First-principles data

[HSE06] La8As3PSe4 in C2: average DOS within approximately ±0.4 eV of the Fermi level = 0.330 states/eV per atom
[HSE06] Sn3PtS7Te in R3m: unit-cell parameter a = 7.575 Å, c-axis length = 17.59 Å
[r²SCAN] Au4Al in I4/m, neutral Al-on-Au antisite defect (AlAu), Au-rich environment, 25 atoms per supercell (remark: doubtful: it includes the strain energy of another functional's geometry): E_form = 0.56 eV
[GGA-PBEsol] orthorhombic FeSi2, Br incorporated on the Fe sublattice (BrFe) (site 1 of 2), dopant: Br, 4.17%: calculated widest DOS gap near the Fermi level EF = 0.239 eV, calculated HOMO-LUMO gap = 0.000 eV; vs observed: undoped FeSi2 (beta (orthorhombic), Cmce): band gap 0.81 eV (single crystal, 4 K, optical transmission)
[r²SCAN] MoRh4 in I4/m, (110) facet, slab thickness = 8.5 Å: work function = 4.47 eV
[BEEF-vdW] MgPdAuZn5 in C2/m: average DOS within approximately ±0.4 eV of the Fermi level = 0.303 states/eV per atom
[HISS+SOC] Cu2CdGeS3Te in Cm, (010) facet, slab thickness = 15.8 Å: calculated min. direct gap = 2.303 eV
[mTASK] CrPS3Te in C2/m, sheet, 2 layers: highest spin magnetic moment among all atomic sites = 3.451 μ_B